First-principles data

Calculations on Al1 Ge1 Li1 Se4 (I-4) with HSEsol yield a net moment of 0.0 μB/atom. Calculations on Bi2Ga4O9 (Pbam) with r2SCAN meta-GGA yield a net moment of 0.0 μB/atom. Calculations on Al2 Gd1 Lu1 (P4/mmm) with r2SCAN meta-GGA yield a volume of 23 Å³/atom. With DFT (PBE), we obtain for BeSiN<sub>2</sub> (beryllium silicon nitride) (Pmc2<sub>1</sub>) a net moment of 0.0 μB/atom. With DFT (PBE), we obtain for MoS<sub>2</sub> (molybdenum(IV) sulfide) (Imm2) a volume of 19 Å³/atom. In the lab, MoS2 (R3m) shows a volume of 17.68 Å³/atom (diffraction). Calculations on Rb2SnSb2 (Ibam) with HSE06 hybrid DFT yield a theoretical band gap of 1.2 eV. Calculations on Ag1 Cd1 K1 Te2 (I-4m2) with HSE06 hybrid DFT yield a theoretical band gap of 1.6 eV. Calculations on As2 Cu1 Mn2 Na1 (I4<sub>1</sub>md) (transition: Néel) with r²SCAN fit to orders yield a mean-field Néel temperature by the fit to orders of 1279 K and a Curie-Weiss temperature by the fit to orders of -2001 K. Calculations on tetragonal lanthanum oxide chloride (P4/nmm) with r²SCANh yield an energy of formation of -3.5 eV/atom. When it is measured, the formation enthalpy is -1028 kJ/mol (powder, 298 K, oxide melt drop solution calorimetry). Calculations on Cr1 Pt1 (P6<sub>3</sub>/mmc) with r2SCAN meta-GGA yield a volume of 15 Å³/atom. Calculations on Rb<sub>2</sub>O (dirubidium oxide) (P2<sub>1</sub>/c) with r2SCAN meta-GGA yield an energy of formation of -1.0 eV/atom. In experiments on Rb2O (Fm-3m), the formation enthalpy is -82.9 kcal/mol, or -1.2 eV/atom (298 K). With r2SCAN meta-GGA, we obtain for Co1 Nb1 Sn1 (F-43m) a shear modulus of 86 GPa and a Young's modulus of 220 GPa. With r2SCAN meta-GGA, we obtain for RaPbO3 (Imma) a density of 9.79 g/cm³, an energy above competing phases of -28 meV/atom, a cohesive energy of 4.41 eV/atom and a states at Fermi level of 0.04 per eV per atom. With r2SCAN meta-GGA, we obtain for Co6RhPd (P-6m2) a largest atomic moment of 2.04 μB, a magnetisation of 1.52 T, a size of the spin polarisation at Fermi level of 69 % and a lead of parallel spins over the best other order of 68 meV per magnetic atom. With r²SCAN+rVV10, we obtain for F8 Sn1 Ti1 (P2/c) a net moment of 0.0 μB/atom. With r²SCAN+U, we obtain for ZrVO3(PO4) (R3m) a density of 2.62 g/cm³ and an energy above competing phases of -2 meV/atom. Calculations on Ge1 Na1 Pt1 (P2<sub>1</sub>3) with r2SCAN meta-GGA yield an energy of formation of -0.4 eV/atom. With DFT (PBE), we obtain for UO<sub>2</sub>(SeO<sub>3</sub>) (uranyl selenite) (P2<sub>1</sub>/m) an energy of formation of -2.1 eV/atom. In experiments on it, the formation enthalpy is -1522 kJ/mol, or -2.2535 eV/atom (298.15 K). With HSE06 hybrid DFT, we obtain for Bi2 Hf1 O7 Te1 (P1) a theoretical band gap of 3.7 eV. With HSE06 hybrid DFT, we obtain for Ba1 Cl6 Pb2 (P-6) a theoretical least direct gap of 4.68 eV. Calculations on Ba<sub>2</sub>FeTaO<sub>6</sub> (barium iron tantalate) (P4/mmm) with r²SCAN+U yield a volume of 14 Å³/atom. Calculations on Cl1 H2 I2 O1 (C2) with r²SCAN+D4 yield a net moment of 0.0 μB/atom. With r²SCAN, fully quasi-harmonic, we obtain for Ba1 F1 Ir1 Sb1 (P4/mmm) a mean linear thermal expansion at 300 K in the full quasi-harmonic approximation by r2SCAN of 13.4 10⁻⁶/K. Calculations on Al1 In1 O6 Te1 (P4<sub>2</sub>nm) with r2SCAN meta-GGA yield an energy of formation of -1.9 eV/atom. With r²SCAN+rVV10, we obtain for FeO (ferrous oxide) (P4<sub>2</sub>/mmc) an energy of formation of -1.3 eV/atom. In experiments on FeO (Fm-3m), the formation enthalpy is -64.6 kcal/mol (298 K). With r²SCAN+U+rVV10, we obtain for bunsenite (nickel monoxide) an energy of formation of -1.2 eV/atom. As measured, it has a formation enthalpy of -239.7 kJ/mol (rocksalt, 298 K). Calculations on YPtSi (P-6m2) with r2SCAN meta-GGA yield a net moment of 0.0 μB/atom. Calculations on CsRbAu2O2 (Fmm2) with r2SCAN meta-GGA yield a volume of 26 Å³/atom. With r2SCAN meta-GGA, we obtain for Au2 Bi7 U1 (C2/m) a net moment of 0.0 μB/atom. Calculations on Cu1 Li1 O4 Pa1 (Imma) with r2SCAN meta-GGA (remark: the magnetic order is undecided) yield a largest atomic moment of 0.65 μB, a magnetisation of 0.13 T and a lead of parallel spins over the best other order of 0.0 meV per magnetic atom. Calculations on CaB<sub>2</sub>O<sub>4</sub> (calcium metaborate) (Ama2) with r2SCAN meta-GGA yield a volume of 9 Å³/atom. As measured, CaB2O4 (Pccn) has a volume of 10.35 Å³/atom (diffraction). Calculations on Bi1 C6 Pt1 Te1 (P3m1) with r²SCAN+rVV10 yield an energy of formation of -0.1 eV/atom.